Simulation summary

We ran r²SCAN on BBe2F2KO3 [R-3c] (+2.4% uniaxial deformation along [0001]) and found that its atomic volume is 11.8 A^3/atom. Experimentally, unstrained BBe2F2KO3 (R-3c) has a volume of 11.77 Å³/atom (298 K, diffraction).

When NiPtV [C2/c] (-1.2% (001) biaxial strain) is calculated with SevenNet-0 (machine-learned potential), the atomic volume is 12.8 A^3/atom.

When BaO3W [Pm-3m] is calculated with r²SCAN, the atomic volume is 13.3 A^3/atom.

We ran PBE on CoLi2MnP2 [P-4m2] and found that its atomic volume is 13.5 A^3/atom.

When SbRuO3 [P4mm] is calculated with rSCAN, the atomic volume is 12.6 A^3/atom.

When PdSe2 (palladium diselenide) [Pbca] is calculated with rev-vdW-DF2, the atomic volume is 20.1 A^3/atom. In the lab, PdSe2 (Pbca) shows a volume of 21.20 Å³/atom (diffraction).

When AuITe2 [Pmma] (+3% (010) biaxial strain) is calculated with PBE+D3(BJ), the atomic volume is 32.2 A^3/atom. Measurements on unstrained AuITe2 (Pmma) find a volume of 30.24 Å³/atom (diffraction).

We ran PBE on Al2LaLuO6 [R32] and found that its atomic volume is 10.7 A^3/atom.